At the HSE12s level, HfZr4S3Se7 (P3m1) shows a computed energy band gap of 0.99 eV.

According to r2SCAN+rVV10, Nb4Co4Ga2BiSb (I-4) has a cell volume per atom of 16.5 Å³/atom.

According to r2SCANh, Sr2GeSe4 (Ama2) (-0.75% biaxial strain in the (001) plane) has a computed energy band gap of 2.71 eV. Experimentally, unstrained Sr2GeSe4 (Ama2) has a band gap of 2.0 eV (optical).

According to rev-vdW-DF2, BaCu2As2 (P4/mmm) (in the unit cell of BaPd2As2) has a N(E) within ~0.2 eV of EF of 0.401 states/eV per atom.

At the PET-OMAD-S (machine-learned potential) level, Ba2ZrGeO6 (Fm-3m) shows a B0 of 162 GPa.

According to SevenNet-l3i5 (machine-learned potential), CaCoPH (R-3m) (remark: without LO-TO splitting) has a highest Γ-point phonon frequency of 1761 cm⁻¹.

According to HSE06+BSE, wurtzite magnesium oxide (P6_3mc) has an index of refraction at 589 nm (excitons included) of 1.778. Experimentally, MgO (Fm-3m) has a refractive index of 1.736 (visible spectrum).

According to r²SCAN, RuPd5GeSi2 (Amm2) has a N(E) within ~0.2 eV of EF of 0.449 states/eV per atom.

According to r²SCAN, CdZn5S4Se2 (P3m1) (shear strain of +3.38% between the [11-20] and [1-100] directions) has a lowest ω_opt(Γ) (< 0 if imaginary) of 28.94 cm⁻¹.

According to GGA-PBEsol, Sc2O2S (scandium oxysulfide) (P-3m1) has an elastic constant C13 of 97.23 GPa, an elastic constant C33 of 246.3 GPa, an elastic constant C44 of 95.52 GPa, a Poisson's ratio (Hill) of 0.275, a longitudinal sound speed in the polycrystalline material of 8.093 km s⁻¹ and a polycrystalline shear wave velocity of 4.505 km s⁻¹.

According to DD-r2SCANH, Ga3AlPAs3 (Pmm2) (biaxially strained by -3% in the (001) plane) has a computed smallest direct gap of 2.137 eV.

At the HISS level, Sr4PbS5 (I4/m) shows a computed smallest direct gap of 3.257 eV.

According to PET-MAD-S 1.6+D3(BJ) (machine-learned potential), InPCl6 (P312) has a formation enthalpy of -1.00 eV per atom.

At the GGA-PBEsol level, Rb2PdF2I2 (Pmm2) shows a highest zone-center phonon frequency of the computed cell of 386.8 cm⁻¹.

According to GGA-PBEsol, Ba3BPO3 (P6_3/mmc) has a formation enthalpy of -2.32 eV per atom.

At the r2SCAN+D3(BJ) level, NbOIBr2 (C2) shows a lowest ω_opt(Γ) (< 0 if imaginary) of 34.48 cm⁻¹.